crystal  symmetry  method  result  experimental value
GaNbScC  P-6m2, #187  DFT-r2SCAN  mass per unit volume 5.90 g cm⁻³; ΔE vs. competing phases 39 meV atom⁻¹; E_coh per atom 5.90 eV/atom; density of states at the Fermi level 0.32 per eV per atom  -
LaGaO3  I4/mcm  DFT-r2SCAN  calculated energy band gap 3.98 eV  LaGaO3 (orthorhombic perovskite, Pnma): band gap = 4.4 eV
Hf3W2Ga3H  P63/mcm  DFT-r2SCAN  magnetization M 0.00 Bohr magnetons per atom  -
rhombohedral GeSb₂Te₄  -  r2SCAN+D4 with independent particles and r2SCAN+D4's gap  independent-particle electronic dielectric constant 44.38; difference in optical absorption threshold between polarizations 0.07 eV  -
AgK₂Sb  Cmcm, #63  DFT-HSE06  calculated energy band gap 1.68 eV  -
Cu3VO4  Pmn21  DFT-r2SCAN  mass per unit volume 5.72 g cm⁻³; ΔE vs. competing phases 25 meV atom⁻¹; E_coh per atom 4.83 eV/atom  -
Tb3AlSi3O12  Ia-3  DFT-r2SCAN  mass per unit volume 6.07 g cm⁻³  -
rhombohedral UCaO₄  -  DFT-r2SCAN  ion-clamped dielectric constant 5.63; frequency of the lowest Γ-point optical mode 161 1/cm; ω_max(Γ) with LO–TO splitting 757 1/cm; mean wavenumber of the polar vibrational modes 301 1/cm  -
TbO(OH)  P21/m  r2SCAN+rVV10  E_nonpolar − E_polar 0.0 meV atom⁻¹; barrier height ΔE for switching the polarization from +P to −P 0.0 meV atom⁻¹  -
Al₃ZnNaAs₄  P6₃mc, #186  DFT-r2SCAN  volume per atom 21.6 Å3/atom  -
MgRa  Pm-3m, #221  DFT-PBEsol  magnetization M 0.00 Bohr magnetons per atom  -
delafossite GaCuO₂  -  evGW0  calculated energy band gap 2.22 eV  band gap = 2.55 eV (powder, optical absorption)